Within band alignment (HSE06, as a correction to r²SCAN+U+rVV10), orthorhombic TmCrO3(121) (remark: about 0.3 eV more on a face of like energy; 4f levels left out) is found to have a HSE06 conduction band offset relative to GaAs for the most stable surface of 1.40 eV.

Within r2SCAN meta-GGA, a neutral vacant Te site (Vac_Te) in Y2SiTe (space group I4_1/amd) is found to have a change in total cell magnetization due to one vacancy of 0.00 μB.

Ca3In2Ge3(100) (space group Pnma) was studied in r2SCAN meta-GGA, where its vacuum work function equals 3.23 eV.

The (120) surface of Mn3Co2RhAs3 (space group Amm2) was studied in r2SCAN meta-GGA, where its surface energy equals 1.18 J m-2.

Within r2SCAN meta-GGA, an As interstitial (As_i) in ZrNb5C4 (space group C2/m) is found to have an As binding energy (one added atom) of -1.22 eV, a ΔV on adding one As atom of 18.7 Å3 and a change in total cell magnetisation on addition of one arsenic atom of 0.00 μB.

The (101) surface of NbBO4 (space group I41/amd) was studied in the study of adsorption in HSE06 (starting from r²SCAN's structures), where its HSE06 adsorption energy of OH equals 2.36 eV.

Ho2HfPt9 (space group P4/mmm) was studied in r2SCAN meta-GGA, where its cell volume per atom equals 16.6 Å³ per atom.

Within r2SCAN meta-GGA, Ho5Ni2Bi (space group I4/mcm) is found to have a modulus of rigidity of 23 GPa and an elastic modulus (E) of 61 GPa.

An isolated Cu solute atom in Ru3Rh13 (space group Amm2) was studied in r2SCAN meta-GGA, where its ΔH_sol(Cu) equals 0.04 eV, its dissolution energy of copper at saturation equals 0.04 eV, its volume change per Cu solute atom equals -1.3 Å3 and its enthalpy of solution at saturation relative to that from the pure element equals 0.00 eV.

Within HSE06 hybrid DFT, BeCdGe2As4 (space group I-42m) is found to have a net magnetization of 0.00 μB/atom.

PdZnIn (space group Cmcm) was studied in r²SCAN+rVV10, where its ΔEf equals -0.45 eV/atom.

Within HSE06 hybrid DFT, NdTa3O9 (space group P21/m) is found to have a cell volume per atom of 12.9 Å³ per atom. Experiment gives it a volume of 12.79 Å³/atom (diffraction).